First-principles data

Calculations on monoclinic YInSc4Al2N8 (Cm) with RPBE yield a directional harmonic mean hole mass ⟨1/m_h*⟩⁻¹ of 2.461 m0.
With PBE, we obtain for titanium aluminum carbide 312 MAX phase an atomic volume of 12.8 Å³ per atom.
Calculations on trigonal In2GaN3 (P3m1) with PBE yield a bulk modulus of 132 GPa.
Calculations on MgAgAs-type LuPtSb with LDA (remark: doubtful: the gap is so narrow that the bands may be crossed or inverted) yield a calculated direct band gap of 0.098 eV.
With r2SCAN, we obtain for rhombohedral Bi3AlO6 (R3) an average electron effective mass of 1.41 m0.
With PBEsol, we obtain for rhombohedral Ga4Cl7 (R-3m) an average electron effective mass of 0.66 m0.
With SevenNet-l3i5 (machine-learned potential), we obtain for B2 AlNi (Pm-3m) an atomic volume of 12.0 Å³ per atom. In experiments on it, the volume is 11.96 Å³/atom (diffraction).
With PBE, we obtain for orthorhombic Y3Fe3Sb4 (Fdd2) an a-axis length of 13.52 angstrom, a unit-cell parameter b of 13.67 angstrom and a lattice parameter c of 9.649 angstrom.
Calculations on a 2D sheet of ordered Sn0.5Ge0.5Sb2Te4 with PBEsol yield an E_vac − E_VBM of 4.66 eV.
Calculations on monoclinic ordered Mg0.5Zn0.5O (Cm) (-1% biaxial strain in the (100) plane) with PBEsol yield a total energy per atom referenced to zero strain of 1.467 meV atom⁻¹ and a mean in-plane stress σ_∥ (positive = tensile) of -2.002 GPa.
Calculations on tetragonal HfSi5N8 (I-4) (-1.6% uniaxial strain along [001]) with PBEsol yield a total energy per atom referenced to zero strain of 1.106 meV atom⁻¹ and a uniaxial tensile stress (negative in compression) of -2.007 GPa.
With r²SCAN+rVV10, we obtain for tetragonal ordered Ga0.5Al0.5Bi (P-4m2) a bulk modulus of 46 GPa.
With PBE, we obtain for trigonal IrRhNiAl3 (P3m1) a DOS near E_F (about ±0.2 eV) of 0.535 states/eV per atom.
Calculations on Ti4C3N (R-3m) (+1.5% biaxial strain in the (0001) plane) with AM05 yield a DOS near E_F (about ±0.2 eV) of 0.198 states/eV per atom, a total energy per atom referenced to zero strain of 7.973 meV atom⁻¹ and a mean in-plane stress σ_∥ (positive = tensile) of 8.729 GPa.
Calculations on hexagonal TiMo3N4 (P-6m2) (+2% biaxial strain in the (11-20) plane) with PET-MAD-S 1.6 (machine-learned potential) yield a total energy per atom referenced to zero strain of 13.32 meV atom⁻¹ and a mean in-plane stress σ_∥ (positive = tensile) of 10.61 GPa.
Calculations on trigonal W2MoS4Se2 (P3m1) (+2% uniaxial strain along [0001]) with PBE+D3(BJ) yield a calculated band gap of 0.82 eV.